Computed values

## MgLa2TaO6 (R-3), -2% biaxial strain in the (11-20) plane
PET-MAD-S 1.6 (machine-learned potential) results
E(ε) − E(0): 8.318 meV/atom
half-trace of the in-plane stress tensor (compression negative): -5.490 GPa

## Sr3Rh7Cu2 (R-3m), at 2.5 GPa
PBEsol+DMFT results
largest long-lived d-shell local moment in the paramagnetic state: 0.149 Bohr magnetons
largest instantaneous d-electron local moment: 1.171 Bohr magnetons
effective mass enhancement: 1.242

## CuBeSe2 (I-42d)
BEEF-vdW results
average DOS within approximately ±0.2 eV of the Fermi level: 0.730 states/eV per atom

## ordered Zn0.25Cd0.75Te (Pm-3m)
DFT-PBEsol results
V/N: 26.0 Å³ per atom

## Sc2MnAg (P4/mmm)
PBEsol+SOC results
average DOS within approximately ±0.2 eV of the Fermi level: 0.935 states/eV per atom
maximum local spin moment: 1.286 Bohr magnetons
largest orbital moment magnitude on any atom: 0.008 Bohr magnetons

## MnCo2Tl3 (P4/mmm)
DFT-HSE06 results
magnetic moment: 1.45 μB per atom

## AuHg2AlS4 (I-42m)
DFT-HSE06 results
calculated band gap: 0.97 eV

## Ti3Nb4N7 (R-3m)
GAM results
remark: doubtful: it includes the strain energy of another functional's geometry
formation energy: -0.61 eV per atom

## ordered NaBr0.5I0.5 (R-3m)
DFT (LDA) results
V/N: 27.5 Å³ per atom

## P2-NaCoO2
DFT-PBEsol results
single-crystal elastic constant C33: 240.3 GPa
single-crystal elastic constant C44: 61.46 GPa
νH: 0.264
longitudinal sound speed in the polycrystalline material: 7.245 km s⁻¹
polycrystalline transverse sound velocity: 4.104 km s⁻¹
Debye temperature ΘD from the average sound velocity: 645.6 K

## Nb2SSeTe2 (P3m1), P3m1 order with 4% unlike pairs
HSE06+D3(BJ) results
remark: doubtful: it includes the strain energy of another functional's geometry
ΔE relative to the P3m1 ordered structure (8% unlike pairs): 8.153 meV/atom

## Al4SnSiTe2 (I-4), +1% biaxial strain in the (001) plane
DFT-HSE06 results
out-of-plane strain ε⊥ for the (001) orientation: -0.921 %

## Au2MoO4 (Fd-3m)
DFT-PBEsol results
calculated minimum vertical band gap: 0.321 eV

## C2H6Cl5TaSe (Cmc2_1)
rVV10 results
hole eff. mass (directional harmonic avg.): 3.559 m_0

## Pd2AgCu2In (P-6m2), at 16 GPa
DFT-r2SCAN results
volumetric strain: -8.731 %

## Rb4Te3Se (Pm), on the lattice of Cs4Te3Se
TASK results
median photon energy of the optical transitions: 7.010 eV

## In2Si2O7 (P2_1/m)
DFT-r2SCAN results
remark: doubtful
hole eff. mass (directional harmonic avg.): 3.710 m_0

## Ni2GeSi (Pmc21), -0.8% uniaxial strain along [100]
DFT-PBEsol results
V/N: 12.5 Å³ per atom

## SrLi2Ni (Cmcm)
DFT-PBEsol results
Debye temperature ΘD from the average sound velocity: 260.6 K

## LaCoNb2O7Br (P4/mmm)
v2-sregTM results
average DOS within approximately ±0.4 eV of the Fermi level: 0.256 states/eV per atom
spin polarisation near the Fermi level: -85.50 %
maximum local spin moment: 2.591 Bohr magnetons

## NaAg2GaCl6 (R3), on the lattice of NaAg2InCl6
DD-PBE0 results
calculated band gap: 4.11 eV

## MnTiZr6 (P-6m2)
SCAN+rVV10 results
magnetic moment: 0.56 μB per atom

## SrHgGeSe4 (Ama2), at 1 GPa
PET-OMAD-S+D3(BJ) (machine-learned potential) results
V/N: 25.1 Å³ per atom
experiment: SrHgGeSe4 (Ama2) at ambient pressure: volume 27.61 Å³/atom (293 K, diffraction)

## Cs5AuO2Te (P4/mmm)
revTPSS results
remark: doubtful
hole eff. mass (directional harmonic avg.): 1.859 m_0

## NaLiZrF6 (P312)
DFT (LDA) results
V/N: 11.6 Å³ per atom

## Ag3VTe4 (P-43m)
DFT-HSE06 results
lattice constant a: 6.496 angstrom
ρ: 5.360 g/cm3
⟨dNN⟩: 2.638 angstrom

## GaSeS (P1)
HISS results
V/N: 24.6 Å³ per atom

## CrCo4 (I4/m)
MACE-MPA-0 (machine-learned potential) results
bulk modulus B0: 217 GPa

## Hf2ZrGeSe8 (Cmmm)
SevenNet-l3i5 (machine-learned potential) results
V/N: 26.6 Å³ per atom

## Sb2S2Se (R-3m)
DFT (LDA) results
remark: doubtful: it relaxed to a cell whose proportions differ from the given one's by over 8%
arithmetic mean of the Voigt and Reuss shear moduli: 32.65 GPa
Young's modulus (Voigt–Reuss–Hill average): 80.94 GPa
single-crystal elastic constant C11: 107.6 GPa
single-crystal elastic constant C12: 32.41 GPa
single-crystal elastic constant C13: 34.07 GPa
single-crystal elastic constant C33: 63.66 GPa

## Ag3AsO4 (P-43n), -1% biaxial strain in the (001) plane
DFT-r2SCAN results
V/N: 14.4 Å³ per atom
experiment: unstrained Ag3AsO4 (P-43n): volume 14.31 Å³/atom (diffraction)

## Nb8Re (I4/mmm)
DFT-PBEsol results
lattice constant a: 9.771 angstrom
c-axis length: 3.222 angstrom
ρ: 10.04 g/cm3
⟨dNN⟩: 2.781 angstrom